Simulation summary

formula  symmetry  system  theory  total magnetic moment per atom [μ_B/atom]  observed
orthorhombic Y6Ni2Ga  Immm  -  DFT-PBE  0.00  -
CoNiAl2  Pm  +0.8% biaxial strain in the (001) plane  DFT-PBEsol  0.07  -
rhombohedral NiPd  R-3m  -  DFT-PBEsol  0.49  -
BaCoInF7  C2/c  -  DFT-r2SCAN  0.00  -
cubic CuRh2O4  -  biaxial ε∥ = +1%, (001) plane  revPBE  0.00  -
Heusler MnCo2Ga  Fm-3m  -  DFT-r2SCAN  1.15  saturation moment per atom 1.012 μB (L21 full Heusler (Cu2MnAl type), magnetometry)
rhombohedral BaSrLaRuO6  R3  (0001) biaxial strain, ε∥ = -4.5%, ε⊥ = 0  DFT-PBE  0.30  -
orthorhombic MnInAlO4  Imma  -  PBE+U  0.00  -